hybrid DFT (HSE06) run on YNiHgGe2 [I-4m2], +2.25% biaxial strain in the (001) plane finished: atomic volume = 19.0 Å^3/atom
OFR2 run on InGa3Sb2As2 [Amm2, no. 38] finished: atomic volume = 26.8 Å^3/atom
DFT (PBEsol) run on NaLi2BrI2 [I4/mmm], at 2 GPa finished: atomic volume = 24.0 Å^3/atom
DFT (PBEsol) run on L12 YTl3 finished: atomic volume = 25.5 Å^3/atom; vs expt.: volume 25.71 Å³/atom (diffraction)
DFT (PBEsol) run on Ni2In3 [P-3m1, no. 164], +0.8% strain applied along the [11-20] axis finished: atomic volume = 17.4 Å^3/atom; vs expt.: unstrained Ni2In3 (P-3m1): volume 17.65 Å³/atom (diffraction)
MS1 run on BaAu2In [R-3m, no. 166] finished: atomic volume = 27.7 Å^3/atom
SCAN run on BaHfIrAl [F-43m] finished: atomic volume = 19.9 Å^3/atom
DFT (PBEsol) run on B31 nickel monosilicide, -1% strain applied along the [100] axis finished: atomic volume = 11.8 Å^3/atom; vs expt.: unstrained NiSi (Pnma): volume 12.10 Å³/atom (diffraction)